DFT results

* orthorhombic BiMoN₃ [Ama2], uniaxially strained by +2% along [100], zero transverse strain: hybrid DFT (HSE06) calculated smallest direct gap 1.870 eV, energy relative to the unstrained cell 4.886 meV/atom, uniaxial stress, positive in tension 5.377 GPa
* Hf2Pt3Si4 [P-3m1]: PET-OMat-S (machine-learned potential) bulk modulus 133 GPa
* hexagonal ScV₂ [P6/mmm], +1% (0001) biaxial strain: DFT-LDA volume 15 Å³/atom
* orthorhombic Se (selenium) [Pnnm]: GW (G0W0@r2SCAN) calculated smallest direct gap 2.462 eV; vs lab value: Se (P3221): smallest direct gap = 1.95 eV (at an unstated temperature)
* Zn4TeSSe2 [Cm], +2.4% uniaxial strain along [010]: DFT (r2SCAN) longest distance from Se to its first shell of neighbours 2.519 Å, mean transverse strain -0.690 %
* trigonal CaMnF₆ [P312]: PBEsol+DMFT largest lasting moment of a d shell in the paramagnet 2.955 μB, largest instantaneous moment of a d shell 3.105 μB
* trigonal V₂CoNi₂Si₄ [P3m1]: hybrid DFT (HSE06) net magnetic moment 0.3 μB/atom
* C14H12N2O4 [P-1], at 6 GPa: rVV10 lowest optical phonon at the zone centre (negative if imaginary) 88.97 cm⁻¹